Calculated properties

* H1 Lu1 O2 in Pmn2_1: r2SCAN+D4+SOC θ_D from elastic constants 435.8 K
* As2 Ga4 P1 Sb1 in Pm: GFN1-xTB (tight binding) θ_D from elastic constants 275.9 K
* δ′-niobium mononitride in P6_3/mmc, P63/mmc before relaxation: PBE θ_D from elastic constants 737.9 K [experiment: NbN (hexagonal epsilon-NbN, P63/mmc): Debye temperature 738 K (ceramic, 300 K, from elastic constants, ultrasonic interferometry)]
* Al2 Ga1 In1 Sb4 in P-4m2: PBE θ_D from elastic constants 244.9 K
* Ca1 O2 Zn1 in R-3m: rigid-ion Morse (force field) θ_D from elastic constants 524.6 K
* Ga1 In2 Sb3 in Imm2: LDA (remark: doubtful) θ_D from elastic constants 211.0 K
* Ag3 Cu3 N2 in P-4m2: PBE θ_D from elastic constants 246.6 K
* Ag2 Cu1 In1 in Pmm2: PBEsol θ_D from elastic constants 216.4 K